Computed values

In the lab, Ta5Si3 (I4/mcm) shows a volume of 15.76 Å³/atom (diffraction). We ran r²SCAN+rVV10 on alpha-pentatantalum trisilicide (space group No. 140) and found that its atomic volume is 15.7 A^3/atom.

We ran r²SCAN on orthorhombic O5SrV2 (space group No. 59) and found that its atomic volume is 13.3 A^3/atom.

We ran r²SCAN+rVV10 on Dy2(CN2)3 (space group C2/m) and found that its atomic volume is 12.5 A^3/atom.

When orthorhombic La2O4Zn (space group No. 62) is calculated with HSE06, the atomic volume is 17.2 A^3/atom.

We ran r²SCAN+rVV10 on RbSH (space group P21/m) and found that its atomic volume is 25.6 A^3/atom.

When cubic Nb3Sb2Te5 (space group No. 217) is calculated with r²SCAN, the atomic volume is 24.2 A^3/atom.

We ran r²SCAN on cubic AlMn2V (space group No. 225) and found that its atomic volume is 13.9 A^3/atom.

Experiment gives Ti6O (P-31m) a volume of 15.43 Å³/atom (diffraction). We ran r²SCAN on Ti6O (space group P-31m) and found that its atomic volume is 15.2 A^3/atom.

In experiments on AgBi2ClSe3 (P21/m), the volume is 25.25 Å³/atom (diffraction). We ran r²SCAN+rVV10 on monoclinic AgBi2ClSe3 (space group No. 12) and found that its atomic volume is 26.9 A^3/atom.

When Ag3VO4 (C2/c) is measured, the volume is 14.58 Å³/atom (100 K, diffraction). When beta-silver orthovanadate is calculated with r²SCAN+rVV10, the atomic volume is 14.9 A^3/atom.

When orthorhombic Ag5In4K2 (space group No. 69) is calculated with r²SCAN, the atomic volume is 25.6 A^3/atom.

We ran r²SCAN+rVV10 on monoclinic sodium tetrachloroindate (NaInCl4) (space group No. 12) and found that its atomic volume is 25.1 A^3/atom.